{"formula": "YIn2GaO6", "sg": "R3", "case": "neutral Ga-on-Y antisite, 40-atom cell", "xc": "HSE03", "calculated maximum gap around the Fermi energy [eV]": 2.941, "calculated energy gap between occupied and unoccupied states [eV]": 2.941}
{"formula": "andalusite (Al₂O₅Si)", "case": "zinc-on-aluminum substitution (5-fold site), 1 in 8", "xc": "HSE06@PBE", "calculated maximum gap around the Fermi energy [eV]": 5.475, "calculated energy gap between occupied and unoccupied states [eV]": 0.765, "net magnetic moment of the simulation cell (spin only) [μ_B]": 1, "maximum spin magnetic moment on a single atom [μ_B]": 0.124, "experiment": "undoped Al2O5Si (andalusite, Pnnm): band gap 9.2 eV (300 K, normal-incidence specular reflectance)"}
{"formula": "Br₆SnZn", "case": "freestanding sheet", "xc": "HSEsol", "calculated maximum gap around the Fermi energy [eV]": 3.033, "calculated energy gap between occupied and unoccupied states [eV]": 3.033}
{"formula": "3C-CSi", "sg": "F4̄3m", "case": "aluminum-on-silicon substitution, 1 in 16", "xc": "PBE", "calculated maximum gap around the Fermi energy [eV]": 1.356, "calculated energy gap between occupied and unoccupied states [eV]": 0.000, "experiment": "undoped CSi (3C, F-43m): band gap 2.39 eV"}
{"formula": "Li₂NbO₆Ta", "sg": "R3", "case": "neutral lithium self-interstitial, 40-atom cell", "xc": "PBE", "calculated maximum gap around the Fermi energy [eV]": 3.288, "calculated energy gap between occupied and unoccupied states [eV]": 0.000}
{"formula": "ordered Hf₀.₅Zr₀.₅O₂", "sg": "Pban", "xc": "PBE", "calculated maximum gap around the Fermi energy [eV]": 4.180, "calculated energy gap between occupied and unoccupied states [eV]": 4.180}
{"formula": "ordered AlSe₀.₅S₀.₅", "sg": "P6̄m2", "xc": "PBE+D3", "calculated maximum gap around the Fermi energy [eV]": 1.212, "calculated energy gap between occupied and unoccupied states [eV]": 1.212}
{"formula": "GeN₄Si₂", "sg": "Pm", "case": "neutral germanium self-interstitial, 42-atom cell", "xc": "HSE06@PBE", "calculated maximum gap around the Fermi energy [eV]": 2.533, "calculated energy gap between occupied and unoccupied states [eV]": 1.901}
{"formula": "ordered In₀.₂₅Ga₀.₇₅N", "sg": "P3m1", "case": "lead-on-gallium substitution (site 1 of 3), 1 in 12", "xc": "vdW-DF-cx", "calculated maximum gap around the Fermi energy [eV]": 0.391, "calculated energy gap between occupied and unoccupied states [eV]": 0.000, "experiment": "In0.25Ga0.75N (alloy, wurtzite, P63mc): band gap 2.71 eV (film, spectroscopic ellipsometry)"}
{"formula": "ordered Ga₀.₅Al₀.₅As", "sg": "P3m1", "xc": "HSE06", "calculated maximum gap around the Fermi energy [eV]": 1.671, "calculated energy gap between occupied and unoccupied states [eV]": 1.671}
{"formula": "Ge₄Si₃", "sg": "Cm", "xc": "GFN1-xTB (tight binding)", "calculated maximum gap around the Fermi energy [eV]": 0.275, "calculated energy gap between occupied and unoccupied states [eV]": 0.275}
{"formula": "half-Heusler NiSbSc", "case": "neutral scandium self-interstitial, 24-atom cell", "xc": "r2SCAN", "remark": "doubtful: the moment doesn't fit the electron count, so bands are partly filled on this k-mesh", "calculated maximum gap around the Fermi energy [eV]": 0.285, "calculated energy gap between occupied and unoccupied states [eV]": 0.000, "experiment": "undoped NiSbSc (F-43m): band gap 0.38 eV (Arrhenius fit of resistivity)"}
{"formula": "HfTiO4", "sg": "I-4m2", "case": "under -1.6% of biaxial strain in the (001) plane", "xc": "AM05", "calculated maximum gap around the Fermi energy [eV]": 2.439, "calculated energy gap between occupied and unoccupied states [eV]": 2.439, "experiment": "HfTiO4 (orthorhombic, Pbcn): optical gap 3.42 eV (film, annealed, indirect allowed transition, XPS Hf:Ti 0.38:0.62, optical absorption)"}
{"formula": "AlBP₂", "sg": "P3m1", "case": "magnesium-on-aluminum substitution, 1 in 9", "xc": "PBE", "remark": "doubtful: the k-points may have missed a band edge, or a crossing of bands", "calculated maximum gap around the Fermi energy [eV]": 0.361, "calculated energy gap between occupied and unoccupied states [eV]": 0.000}
{"formula": "CdClHO", "sg": "P6₃mc", "case": "silver-on-cadmium substitution, 1 in 8", "xc": "PBE+D3", "calculated maximum gap around the Fermi energy [eV]": 1.559, "calculated energy gap between occupied and unoccupied states [eV]": 0.000}
{"formula": "inverse spinel Mg₂O₄Sn", "sg": "Imma", "case": "aluminum-on-tin substitution, 1 in 4", "xc": "HSE03", "calculated maximum gap around the Fermi energy [eV]": 3.514, "calculated energy gap between occupied and unoccupied states [eV]": 0.000, "net magnetic moment of the simulation cell (spin only) [μ_B]": 1, "maximum spin magnetic moment on a single atom [μ_B]": 0.303}
{"formula": "hafnon (HfO₄Si)", "xc": "r2SCAN", "calculated maximum gap around the Fermi energy [eV]": 5.996, "calculated energy gap between occupied and unoccupied states [eV]": 5.996, "experiment": "HfO4Si (amorphous): band gap 6.0 eV"}
{"formula": "ordered AlP₀.₅As₀.₅", "sg": "R3m", "xc": "WC", "calculated maximum gap around the Fermi energy [eV]": 1.244, "calculated energy gap between occupied and unoccupied states [eV]": 1.244}
{"formula": "cubic SrTiO3", "sg": "Pm-3m", "case": "Cl substituting for O, 1 in 24", "xc": "r²SCAN+D3(BJ)-ATM", "calculated maximum gap around the Fermi energy [eV]": 2.175, "calculated energy gap between occupied and unoccupied states [eV]": 0.000, "experiment": "undoped SrTiO3 (perovskite, Pm-3m): band gap 3.27 eV"}
{"formula": "H2PbFe2As2O10", "sg": "C2/m", "xc": "HSE06", "remark": "not the ground state", "calculated maximum gap around the Fermi energy [eV]": 3.026, "calculated energy gap between occupied and unoccupied states [eV]": 3.026, "maximum spin magnetic moment on a single atom [μ_B]": 4.070}
{"formula": "Cl₄K₂Pt", "sg": "P4/mmm", "case": "antimony-on-platinum substitution, 16.7% Sb", "xc": "PBE", "remark": "doubtful", "calculated maximum gap around the Fermi energy [eV]": 0.844, "calculated energy gap between occupied and unoccupied states [eV]": 0.844}
{"formula": "AlHgInTe₄", "sg": "I4̄", "xc": "PBEsol", "calculated maximum gap around the Fermi energy [eV]": 0.947, "calculated energy gap between occupied and unoccupied states [eV]": 0.947}
{"formula": "MgS₂SeZn₂", "sg": "P3m1", "case": "neutral magnesium self-interstitial, 24-atom cell", "xc": "HSE06@PBE", "calculated maximum gap around the Fermi energy [eV]": 1.020, "calculated energy gap between occupied and unoccupied states [eV]": 0.892}
{"formula": "AlAs₃GaIn", "sg": "Pmm2", "xc": "HSEsol", "calculated maximum gap around the Fermi energy [eV]": 1.300, "calculated energy gap between occupied and unoccupied states [eV]": 1.300}
{"formula": "Al₃As₂Sb", "sg": "Imm2", "xc": "HSE06@PBE", "calculated maximum gap around the Fermi energy [eV]": 1.626, "calculated energy gap between occupied and unoccupied states [eV]": 1.626}
{"formula": "AlNbO₄", "sg": "Cmmm", "case": "fluorine-on-oxygen substitution (next to 1 Al and 2 Nb), 1 in 16", "xc": "LDA", "calculated maximum gap around the Fermi energy [eV]": 1.229, "calculated energy gap between occupied and unoccupied states [eV]": 0.000}
{"formula": "chalcopyrite P₂SnZn", "sg": "I4̄2d", "case": "neutral missing phosphorus atom, 32-atom cell", "xc": "HSE06", "remark": "doubtful", "calculated maximum gap around the Fermi energy [eV]": 0.697, "net magnetic moment of the simulation cell (spin only) [μ_B]": 1, "experiment": "undoped P2SnZn (I-42d): band gap 1.67 eV (295 K, band-to-band photoluminescence)"}
{"formula": "ordered InSe₀.₅S₀.₅", "case": "freestanding sheet", "xc": "LDA", "calculated maximum gap around the Fermi energy [eV]": 1.813, "calculated energy gap between occupied and unoccupied states [eV]": 1.813}
{"formula": "ordered Sn₀.₂Si₀.₈C", "sg": "I4̄m2", "xc": "GFN1-xTB (tight binding)", "calculated maximum gap around the Fermi energy [eV]": 1.824, "calculated energy gap between occupied and unoccupied states [eV]": 1.824}
{"formula": "Ta2O5", "sg": "Cmmm", "case": "W substituting for Ta, 1 in 8", "xc": "PBEsol", "calculated maximum gap around the Fermi energy [eV]": 1.873, "calculated energy gap between occupied and unoccupied states [eV]": 0.000, "experiment": "undoped Ta2O5 (phase not stated): band gap 4.0 eV (approximate)"}
{"formula": "ordered Hf₀.₂₅Zr₀.₇₅O₂", "sg": "I4̄2m", "case": "neutral zirconium self-interstitial, 24-atom cell", "xc": "HSE06@PBE", "calculated maximum gap around the Fermi energy [eV]": 3.483, "calculated energy gap between occupied and unoccupied states [eV]": 1.158}
{"formula": "AlGaN₃Sc", "sg": "P3m1", "case": "cadmium-on-gallium substitution (site 2 of 2), 1 in 6", "xc": "B3LYP", "calculated maximum gap around the Fermi energy [eV]": 3.129, "calculated energy gap between occupied and unoccupied states [eV]": 0.000}